Y2Rh2Zn (space group C2/c), (010) surface, 5.3 Å film | DFT (r2SCAN) | mean nearest-neighbor separation: 2.548 Å | distance between the top and bottom atomic planes of the slab: 4.103 Å | shortest interatomic distance: 2.476 Å
HfCoSi (space group I4/mmm), (100) facet, slab thickness = 5.5 Å | DFT-PBEsol | DOS within ~0.2 eV of EF: 0.829 states/eV per atom
CaCu3Se3 (space group R-3), Sc substituting for Ca, 1 in 4 | PET-OMat-S (machine-learned potential) | substitution energy E_sub: -0.09 eV
Ba₄SiGeTe₈ (space group Pm) | DFT (r2SCAN) | mean atomic volume: 38.6 Å³/atom
Cs₂GeBr₆ (space group Fm-3m) | hybrid DFT (HSE06) | calculated largest energy gap near the Fermi level: 2.806 eV | calculated E_gap (HOMO-LUMO): 2.168 eV
HfAsP (space group P4/nmm), (100) facet, slab thickness = 14.3 Å | DFT (r2SCAN) | DOS within ~0.2 eV of EF: 0.303 states/eV per atom
In₂ZrCl₆ (space group C2/m) | DFT (r2SCAN) (remark: doubtful: it includes the strain energy of another functional's geometry) | E_form: -1.62 eV/atom
Ca₃Ru₄Ge₄ (space group I-43m), V_{Ru}× center, simulation box of 44 atoms | DFT-PBEsol | DOS within ~0.4 eV of EF: 0.519 states/eV per atom
HfFe₅ (space group F-43m) | PBEsol+SOC | magnetic moment per atom: 1.78 μB/atom
La₄H₈BrCl₃ (space group Pm) | BEEF-vdW (remark: doubtful) | CBM effective mass: 4.72 mₑ
Ti₂VSn (space group P4/mmm), (110) facet, slab thickness = 9.3 Å | HSE03 (remark: doubtful: it includes the strain energy of another functional's geometry) | E_surf: 1.78 J/m2
Hf₄InC₂As (space group P-6m2) | DFT (r2SCAN) | E_form: -0.98 eV/atom
As₄SeS₃Br₄ (space group Cm) | HSE06+D3 | crystal density: 3.974 g/cm3 | mean nearest-neighbor separation: 2.397 Å | a-axis length: 12.44 Å | b: 7.614 Å | c lattice constant: 9.339 Å | ∠(a, c) of the conventional cell: 131.3 degrees
GaAl₂AsSb₂ (space group I-4m2), (100) facet, slab thickness = 8.5 Å | r²SCAN+D3(BJ)-ATM | E_vac − E_VBM: 4.98 eV
Sc₄Ru₃Fe (space group I4/mmm), (100) facet, slab thickness = 4.5 Å | DFT (r2SCAN) | mean nearest-neighbor separation: 2.564 Å | distance between the top and bottom atomic planes of the slab: 2.497 Å | shortest interatomic distance: 2.508 Å
Pb₂SeS (space group P4/nmm) | r²SCAN+rVV10 | calculated largest energy gap near the Fermi level: 0.566 eV | calculated E_gap (HOMO-LUMO): 0.566 eV [experiment: PbS0.5Se0.5 (alloy, Fm-3m): band gap = 0.33 eV (300 K)]
AsP (space group P2₁/m) | MS1 | DOS within ~0.2 eV of EF: 0.078 states/eV per atom
ScCoAl₅ (space group P4/mmm), Au_{Co} center, 1 in every 4 substituted | hybrid DFT (HSE06) | DOS within ~0.4 eV of EF: 0.244 states/eV per atom
MgZn7S4Se4 (space group P3m1), neutral Li interstitial, 48-atom cell, from the pure elements | DFT-PBEsol | defect formation enthalpy ΔHf: 0.65 eV
Au3SbBi2 (space group Cmcm) | hybrid DFT (HSE06) (remark: doubtful: it includes the strain energy of another functional's geometry) | E_form: -0.02 eV/atom
Rb2HgC4N4 (space group I41/amd), neutral O interstitial, 44-atom cell | DFT (r2SCAN) | net spin magnetic moment per cell: 2 μB | largest atomic spin magnetic moment: 1.720 μB
Cs₂Ga₂As₂O (space group C2/m) | HISS+SOC | calculated min. direct gap: 1.930 eV
In₄HgSe₃ (space group Pmn2₁), (110) facet, slab thickness = 12.0 Å | HISS | E_vac − E_CBM: 3.76 eV
Ti2Mo5CrN8 (space group P3m1), B substituting for N (site 4 of 8), 12.5% B | AM05 | DOS within ~0.4 eV of EF: 0.455 states/eV per atom | net spin magnetic moment per cell: 0.001 μB | largest atomic spin magnetic moment: 0.001 μB
Cs3Ag2Cl3Br2 (space group Fmmm), Se substituting for Cl (next to 6 Cs), 1 in 9 | DFT (LDA) (remark: doubtful) | net spin magnetic moment per cell: 0.000 μB | largest atomic spin magnetic moment: 0.000 μB
Cd₂SeTe (space group I-42d), (110) facet, slab thickness = 8.9 Å | PET-MAD-S 1.6 (machine-learned potential) | E_surf: 0.31 J/m2
Mn₄Co₃Ni (space group Fmm2) | DFT-PBEsol | DOS within ~0.4 eV of EF: 1.256 states/eV per atom | mixing enthalpy with respect to Pmma MnCo and Pmma MnNi: 9.494 meV atom⁻¹
BaPd₂PSb (space group I4/mmm), V_{Ba}× center, simulation box of 30 atoms | DFT (r2SCAN) | mean radial shift ⟨Δr⟩ of the defect's first neighbours (negative if inward): -0.003 Å | maximum change in position of a host atom: 0.191 Å
Hg₂Zn₃S₃Se₂ (space group R3m), I_{Se} center (site 1 of 2), 1 in every 8 substituted | BEEF-vdW (remark: doubtful: it includes the strain energy of another functional's geometry) | substitution energy E_sub: 0.56 eV
Cu₂HfAs₂ (space group P-3m1), Heᵢ× center, simulation box of 30 atoms | DFT (r2SCAN) | maximum change in position of a host atom: 0.077 Å
HfSnS3Se (space group Imm2), P substituting for S (site 1 of 3), 1 in 12 | PET-OMat-S (machine-learned potential) | substitution energy E_sub: 2.37 eV
Hf₃Ti₃VN₇ (space group R3m), Mo_{Hf} center (site 1 of 3), 11.1% Mo substitution | SOGGA11 (remark: doubtful: the cells may differ in a second way, such as a distortion that only some of them made, so their differences needn't come from the stated change) | DOS within ~0.4 eV of EF: 0.393 states/eV per atom